Simulation summary

LaScGa2 (P4/mmm, #123)
functional: r2SCAN
volume: 22.4 Å³ per atom

γ-CuI (F-43m), at 1 GPa
functional: LDA
volume: 24.9 Å³ per atom
experiment: CuI (F-43m) at ambient pressure: volume 27.74 Å³/atom (diffraction)

ZrTi2S2Se4 (C2, #5)
functional: rVV10
volume: 22.8 Å³ per atom

Ta2PtPd (Amm2)
functional: vdW-DF2
volume: 17.8 Å³ per atom

Cd2ZnS3 (P3m1, #156)
functional: PBEsol
volume: 22.8 Å³ per atom

La2SbS (C2/m, #12)
functional: PBEsol
volume: 29.4 Å³ per atom

Tl2ZrF6 (P-3m1, #164)
functional: vdW-DF2
volume: 18.0 Å³ per atom

AlIn3N4 (P-43m, #215)
functional: r2SCAN
volume: 14.1 Å³ per atom